GGA-PBEsol gives MnCo₄Ni₄ in No. 139 an E_f of 0.02 eV atom⁻¹.

HSEsol gives Sr₂CdPAs in No. 36 a calculated band gap of 1.25 eV.

AM05 predicts that Fe₄Pd₄Ni₅ in No. 87 has a magnetization M of 1.24 μB per atom.

HSE gives the (11-20) surface of UV2O6 in P-31m (9.9 Å film) a magnetization M of 0.44 μB per atom.

vdW-DF-cx gives HfIrSn in No. 216 an average DOS within approximately ±0.2 eV of the Fermi level of 1.331 states/eV per atom and a mean Fermi velocity ⟨v_F⟩ of 2.586 10⁵ m/s.

HSE predicts that B-Ta₂O₅ in No. 15 has a length of lattice vector a of 12.81 Å, a unit-cell edge length b of 4.874 Å, a unit cell dimension c of 5.539 Å and an interaxial angle β in the conventional cell of 103.5 deg. When Ta2O5 (C2/c) is measured, a = 12.785, b = 4.854, c = 5.528 Å (X-ray powder diffraction, on the paper's own axes).

HSE06+D3 predicts that an isolated sheet of Zr₂TiS₆ in No. 12 (2-layer slab) has a valence band maximum below the vacuum level of 6.81 eV.

optB88-vdW gives an isolated sheet of TaSe₂ in No. 166 (4-layer slab) a calculated band gap of 0.00 eV. Experimentally, bulk TaSe2 (phase not stated) has a band gap of 0 eV (a metal, no gap).

HSE gives Sb substituting for Te in Bi2O2Te in I4/mmm (1 in 5) a calculated highest occupied to lowest unoccupied eigenvalue gap of 0.000 eV.

GGA-PBEsol gives Nb₄Te₅S in No. 8 a V/N of 24.0 Å³ per atom.

HSE gives Sb substituting for Ag in RhAgTe4 in P2/m (1 in 4) (remark: doubtful: it includes the strain energy of another functional's geometry) an energy of substitution of 0.21 eV.

r²SCAN gives Sc3Mn2IrGe3 in Amm2 an E_f of -0.83 eV atom⁻¹.

GGA-PBEsol predicts that the (110) facet of PuIn in No. 123 (11.0 Å thick layer) has an average DOS within approximately ±0.2 eV of the Fermi level of 3.249 states/eV per atom, a spin polarization around the Fermi energy of 81.99 % and a maximum site-projected spin moment of 5.215 μ_B.

HSE gives gallium replacing tin (Ga_Sn) in La₆Sn₂NO in No. 225 (substitution level 1/8) (remark: doubtful) an energy of substitution of 0.84 eV.

CAM-B3LYP gives Sb substituting for Ge in MgSc2GeO6 in R3 (25% Sb) (remark: doubtful) a calculated widest gap in the density of states around E_F of 4.214 eV.

TASK gives the (110) facet of BeSiSb₂ in No. 122 (8.2 Å thick layer) a CBM depth below vacuum of 4.51 eV.

GGA-PBEsol predicts that rhodium replacing cobalt (Rh_Co) in Fe₂CoGe in No. 216 (substitution level 1/8) has an energy of substitution of -0.11 eV.

SevenNet-0 (machine-learned potential) predicts that Cr2FeAl in F-43m has a V/N of 12.0 Å³ per atom.

optPBE-vdW gives a neutral bismuth vacancy (V_Bi) (5-fold site) in Hf₂GaBi₃ in No. 115 (24 atoms per supercell) an average DOS within approximately ±0.4 eV of the Fermi level of 0.508 states/eV per atom.

r²SCAN gives Pt₃SO₃ in No. 167 a ρ_calc of 11.17 g cm⁻³, an average distance from each atom to its closest neighbor of 2.028 Å, a length of lattice vector a of 8.395 Å, a unit cell dimension c of 9.725 Å, an average distance d_avg from O to the 3 nearest atoms of 2.022 Å and an average distance d_avg from S to the 3 nearest atoms of 2.180 Å.

GGA-PBEsol predicts that B₂₄AuSi₇ in No. 8 (two solute atoms near each other) has a pair interaction energy E_int (negative values indicate attraction) of -0.076 eV.

r2SCAN-L predicts that In₂AlN₂P in No. 44 has an average DOS within approximately ±0.2 eV of the Fermi level of 0.136 states/eV per atom.

r²SCAN gives a neutral nickel vacancy (V_Ni) (next to 8 Al, 2 Ni and 4 Rh) in Rh₃CoNi₃Al₇ in No. 1 (28 atoms per supercell) an average DOS within approximately ±0.4 eV of the Fermi level of 0.339 states/eV per atom, a spin polarization around the Fermi energy of 9.70 %, a cell spin magnetic moment of 3.05 μ_B and a maximum site-projected spin moment of 1.216 μ_B.

r2SCAN+rVV10 predicts that a neutral copper vacancy (V_Cu) in Cu₂Cr₃SbS₈ in No. 166 (28 atoms per supercell) has an average DOS within approximately ±0.4 eV of the Fermi level of 0.345 states/eV per atom, a spin polarization around the Fermi energy of 46.92 %, a cell spin magnetic moment of 16.98 μ_B and a maximum site-projected spin moment of 2.849 μ_B.

LDA predicts that the (11-20) surface of Cd4SnS4Se in R3m (7.8 Å film) (remark: doubtful: it includes the strain energy of another functional's geometry) has an E_surf of 0.73 J/m².

GGA-PBEsol gives the (100) facet of Hf₂Zr₃Rh₃ in No. 71 (8.5 Å thick layer) a WF of 3.93 eV.

r2SCAN+SOC gives the (001) facet of TaRh₂ in No. 141 (17.9 Å thick layer) a calculated band gap of 0.00 eV.

r2SCAN+D4+SOC gives Lu₄Se₃S in No. 221 (remark: doubtful: it includes the strain energy of another functional's geometry) an alloy formation enthalpy from the Fm-3m parent compounds LuS and LuSe of 20.70 meV/atom.

HSE gives a neutral zinc vacancy (V_Zn) (site 1 of 6) in ZnO in No. 156 (36 atoms per supercell) (remark: doubtful: the moment doesn't fit the electron count, so bands are partly filled on this k-mesh) a calculated widest gap in the density of states around E_F of 1.746 eV, a calculated highest occupied to lowest unoccupied eigenvalue gap of 0.000 eV, a cell spin magnetic moment of 1.012 μ_B and a maximum site-projected spin moment of 0.366 μ_B. When undoped ZnO (wurtzite, P63mc) is measured, the band gap is 3.4 eV (300 K).

HISS+SOC gives a (110)-oriented slab of Zr₄NbPd₃ (about 7 Å thick, with nickel in place of the outermost palladium) an average DOS within approximately ±0.2 eV of the Fermi level of 0.848 states/eV per atom.

LDA predicts that a neutral interstitial nitrogen atom (Nᵢ) in VNi₂Ga in No. 194 (vs. pure elements, 32 atoms/cell) (remark: doubtful: it includes the strain energy of another functional's geometry) has a defect formation energy of -1.40 eV.

GGA-PBEsol gives TaV4Si in Cmmm an E_f of -0.18 eV atom⁻¹.